HSE06@PBE run on hexagonal magnesium cadmium sulfide MgCd2S3 (P63mc), +1% isotropic strain within the (10-10) plane finished: theoretical smallest direct gap = 2.481 eV
LDA run on cubic rhodium phosphide Rh2P (Fm-3m), at the lattice parameters of Rh2As finished: density of states within about 0.2 eV of the Fermi level = 0.374 states/eV per atom, mean Fermi velocity = 7.560 10⁵ m/s
GGA-PBE run on orthorhombic Ru-Co-Ni-Al compound RuCoNi3Al5 (Amm2), +1.5% [010] uniaxial strain finished: net magnetic moment = 0.1 μB/atom
PBE+U run on monoclinic FeSO4F (C2/c) finished: lattice constant a = 7.366 Å, lattice constant b = 7.326 Å, lattice constant c = 7.433 Å, β of the conventional cell = 119.5 °; vs expt.: a = 7.365, b = 7.09, c = 7.368 Å (2 K, neutron powder diffraction, on the paper's own axes)